According to HSE, Bi1 F6 K2 (P$\bar{3}$m1, no. 164) has an atomic volume of 17.2 A^3/atom.

At the WC level, D022 MoNi$_3$ shows an atomic volume of 11.4 A^3/atom. In experiments on MoNi3 (Pmmn), the volume is 11.90 Å³/atom (diffraction).

According to r²SCAN, Ru2 V1 Zn1 (P4/mmm, no. 123) (at 16 GPa) has an atomic volume of 12.5 A^3/atom.

At the PET-MAD-S 1.6 (machine-learned potential) level, strontium hexafluorogermanate (Fm$\bar{3}$m, no. 225) shows an atomic volume of 18.7 A^3/atom.

At the OFR2 level, NbNi2In (P4/mmm) shows an atomic volume of 14.8 A^3/atom.

At the r2SCAN+D3(BJ) level, 3R-indium zinc sulfide (+1% biaxial strain in the (0001) plane) shows an atomic volume of 22.9 A^3/atom. When unstrained ZnIn2S4 (R3m) is measured, the volume is 22.65 Å³/atom (diffraction).

According to r²SCAN, magnesium carbodiimide (R$\bar{3}$m, no. 166) (-1% uniaxial strain along [0001]) has an atomic volume of 10.8 A^3/atom.

At the GGA-PBEsol level, O5 Sc2 Sn1 (Cmc2$_1$, no. 36) shows an atomic volume of 11.7 A^3/atom.

According to SevenNet-0+D3(BJ) (machine-learned potential), Ag1 Ba1 Sb1 (P6$_3$/mmc, no. 194) has an atomic volume of 30.9 A^3/atom. Measurements on it find a volume of 30.99 Å³/atom (diffraction).

According to r²SCAN, Ni1 P1 W1 (P$\bar{6}$2m, no. 189) has an atomic volume of 12.2 A^3/atom.

At the r²SCAN level, B1 Ga3 N1 Sb3 (Amm2, no. 38) shows an atomic volume of 21.2 A^3/atom.

According to MACE-MPA-0 (machine-learned potential), Ge1 Sc2 Zn3 (R$\bar{3}$m, no. 166) has an atomic volume of 16.9 A^3/atom.

According to HISS+SOC, Ti6PdSb2 (P-62m) has an atomic volume of 17.6 A^3/atom.

At the r²SCAN level, Hf2CN (I41/amd) shows an atomic volume of 12.0 A^3/atom.

According to r2SCAN+SOC, Ca1 Cu2 Pb2 Sc1 (P$\bar{3}$m1, no. 164) (+1.5% biaxial strain in the (0001) plane) has an atomic volume of 22.2 A^3/atom.

According to HSE, Au1 Ca1 (Cmcm, no. 63) has an atomic volume of 25.9 A^3/atom.

According to r²SCAN, beta-gallia has an atomic volume of 10.6 A^3/atom. When it is measured, the volume is 10.44 Å³/atom (273 K, diffraction).

At the PET-OMat-S (machine-learned potential) level, Ba1 Nb2 O6 Sr1 (Fm$\bar{3}$m, no. 225) (at 10 GPa) shows an atomic volume of 13.3 A^3/atom.

At the r2SCAN+rVV10 level, Hg4 S3 Se1 (Cm, no. 8) shows an atomic volume of 26.4 A^3/atom.

At the GGA-PBEsol level, Al1 Pd2 Y3 (P4/mmm, no. 123) shows an atomic volume of 21.5 A^3/atom.

At the vdW-DF3-opt2 level, HfZr2S3Se3 (P3m1) shows an atomic volume of 23.6 A^3/atom.

At the HISS+SOC level, Au1 Cu1 Sn1 (P4$_2$/mmc, no. 131) shows an atomic volume of 19.1 A^3/atom.

According to OFR2, B3 C1 Mo6 (Amm2, no. 38) (-1% biaxial strain in the (001) plane) has an atomic volume of 11.1 A^3/atom.

At the HSE level, Nb1 Rh1 (P4/mmm, no. 123) shows an atomic volume of 15.4 A^3/atom. As measured, it has a volume of 15.38 Å³/atom (diffraction).

At the MS-B86bl level, Hg2 Sn1 Te4 Zn1 (P$\bar{4}$m2, no. 115) shows an atomic volume of 36.1 A^3/atom.

According to GGA-PBEsol, Ag1 Ca2 Ga1 Se4 (I$\bar{4}$2m, no. 121) has an atomic volume of 29.1 A^3/atom.

According to MACE-MPA-0 (machine-learned potential), Nb1 Ru4 Ti2 W1 (P4/mmm, no. 123) has an atomic volume of 15.0 A^3/atom.

According to BLYP, Nb2 Ta1 (Cmcm, no. 63) has an atomic volume of 18.8 A^3/atom.

At the GGA-PBEsol level, orthorhombic calcium metagermanate perovskite (+1% uniaxial strain along [001]) shows an atomic volume of 10.4 A^3/atom. In the lab, unstrained CaGeO3 (Pnma) shows a volume of 10.32 Å³/atom (diffraction).

According to BEEF-vdW, MgZn2SSe2 (I-4m2) (+2% biaxial strain in the (100) plane) has an atomic volume of 24.4 A^3/atom.

At the GGA-PBEsol level, NaLiZnSe2 (Cm) shows an atomic volume of 20.6 A^3/atom.

According to HSE, Au1 In2 Sc3 (P4/mmm, no. 123) has an atomic volume of 21.5 A^3/atom.